FeRu (space group Pm-3m) was studied in DFT-PBEsol (remark: not the ground state), where its average volume per atom equals 12 Å³/atom.
A sheet of SbI3 (-0.8% biaxial strain in its plane) was studied in DFT-PBEsol, where its ionization potential (IP) equals 6.1 eV.
Fe4Pd (space group R-3m) was studied in MACE-MPA-0 (machine-learned potential), where its VRH shear modulus G equals 63.17 GPa, its isotropic Young's modulus in the Voigt–Reuss–Hill (VRH) scheme equals 167.7 GPa, its elastic tensor component C11 equals 273.9 GPa, its elastic tensor component C12 equals 126.4 GPa, its elastic tensor component C13 equals 94.71 GPa and its elastic tensor component C33 equals 275.4 GPa.
HfPb3Se9Zr2 (space group P3m1) (at a pressure of 2 GPa) was studied in mBJ, where its calculated bandgap energy equals 0.5 eV.
Within DFT-PBE, ordered Sn0.5Si0.5O2 (space group C222_1) (uniaxial strain ε = +2.4% along [100]) is found to have a longest Si–neighbour distance in the first coordination sphere of 1.643 Å and a mean transverse strain ε_trans of -0.501 %.
Mg2SnGeO6 (space group R3) was studied in DFT-PBEsol, where its formation energy per atom equals -2.2 eV per atom.
VN (space group P63mc) was studied in DFT-PBEsol, where its density of states N(E) averaged over approximately EF ± 0.2 eV equals 0.465 states/eV per atom and its energy relative to the rock-salt phase equals 227.7 meV/atom.
Au2CuIn (space group P4/mmm) (+3% (001) biaxial strain) was studied in DFT-PBE, where its strain along the (001) plane normal equals -4.736 %.
HgNPSi (space group P3m1) was studied in r²SCAN+rVV10, where its calculated bandgap energy equals 0.3 eV.
Within PET-OMat-S (machine-learned potential), NaSi5 (space group P-42_1m) is found to have a VRH shear modulus G of 46.22 GPa, an isotropic Young's modulus in the Voigt–Reuss–Hill (VRH) scheme of 113.5 GPa, an elastic tensor component C11 of 132.8 GPa, an elastic tensor component C12 of 56.57 GPa, an elastic tensor component C13 of 30.52 GPa and an elastic tensor component C33 of 126.6 GPa.
Within DFT (LDA), AlAs2Y (space group P4/mmm) is found to have an elastic tensor component C33 of 166.2 GPa, an elastic tensor component C44 of 21.74 GPa, a Hill-averaged Poisson ratio of 0.280, a longitudinal wave velocity of the polycrystalline aggregate of 5.172 km s⁻¹, an isotropic aggregate VS of 2.860 km s⁻¹ and a Debye temperature (elastic) of 341.4 K.
Within DFT-PBE, In2ScAlN4 (space group Cm) is found to have a mass per unit volume of 5.217 g/cm^3, a mean NN distance of 2.026 Å, a length of lattice vector a of 12.56 Å, a length of lattice vector b of 3.435 Å, a lattice parameter c of 5.963 Å and a conventional unit cell angle β of 117.8 deg.
Within PBE+D3(BJ), ordered InSe0.5S0.5 (space group R3m) (uniaxial strain ε = -1.5% along [0001]) is found to have a mean transverse strain ε_trans of 0.260 %.
Within DFT-PBEsol, Cu2NiSn (space group Pm) (uniaxial strain ε = -1% along [100]) is found to have a density of states N(E) averaged over approximately EF ± 0.2 eV of 0.444 states/eV per atom, a strain energy of 0.528 meV/atom and an applied uniaxial stress (σ > 0 for tension) of -1.120 GPa.
Within PET-OMat-S (machine-learned potential), ScCr2 (space group P63/mmc) is found to have a formation energy per atom of 0.1 eV per atom.
Within DFT-PBE, MgO3Si (space group R3c) (-2.4% (0001) biaxial strain) is found to have a lowest zone-centre optic mode frequency (negative when imaginary) of 290.5 1/cm, a direction-averaged optical dielectric constant of 3.302, a directionally averaged long-wavelength refractive index of 1.817 and a signed birefringence (nε − nω) of 0.033. When unstrained MgO3Si (Pbca) is measured, the electronic permittivity is 2.66 (along c, 60 K, polarised infrared reflectance). When unstrained MgO3Si (clinoenstatite, P21/c) is measured, the refractive index is 1.654 (at 589 nm). When unstrained MgO3Si (enstatite, Pbca) is measured, the size of the birefringence is 0.01 (at 589 nm).
wurtzite GaAs (space group P63mc) (+4.5% shear strain between [11-20] and [1-100]) was studied in MACE-MPA-0 (machine-learned potential), where its strain energy equals 4.549 meV/atom and its shear stress τ equals 1.362 GPa.
Within rigid-ion Morse (force field), ilmenite-type ZnSnO3 (space group R-3) is found to have an average volume per atom of 11 Å³/atom.
TaWS4 (space group P-6m2) was studied in rev-vdW-DF2, where its average volume per atom equals 19 Å³/atom.
BiF8Ta (space group Cmmm) was studied in PBE0@PBE, where its calculated bandgap energy equals 5.7 eV.
BrCsGeI2 (space group Pmmm) (+1% (001) biaxial strain) was studied in DFT (r2SCAN), where its calculated direct band gap equals 2.030 eV.
BiBrO4Sc2 (space group P4/mmm) was studied in LDA (VWN), where its calculated bandgap energy equals 2.2 eV.
Within DFT-PBEsol, Fe3PtNi4 (space group R-3m) (+1.5% biaxial strain in the (0001) plane) is found to have a strain along the (0001) plane normal of -0.836 %.
Within DFT-PBEsol, SeSn3Te2 (space group P-3m1) is found to have an average volume per atom of 29 Å³/atom.